Crystal, Symmetry, Case, Method, Volume per atom [Å^3/atom], experimental value
zirconium nitride, P63/mmc, "(0001) biaxial strain, ε = -4.5%", GGA-PBE, 11, unstrained ZrN (Fm-3m): volume 11.99 Å³/atom (diffraction)
W2Mo, P-3m1, +1.5% biaxial strain in the (0001) plane, PET-MAD-S 1.6 (machine-learned potential), 16, -
potassium bismuth sulfide, R-3m, -, PBE+D4, 27, "volume 27.18 Å³/atom (293 K, diffraction)"
GeSi3, C2/m, -, PET-OMAD-S (machine-learned potential), 21, -